DD-RSH-CAM with spin-orbit coupling gives magnesium germanium nitride (MgGeN$_2$) (space group I$\bar{4}$2d) a theoretical E$_{gap}$ of 4.7 eV. Measurements on MgGeN2 (Pna21) find a band gap of 4.28 eV (film, optical transmittance).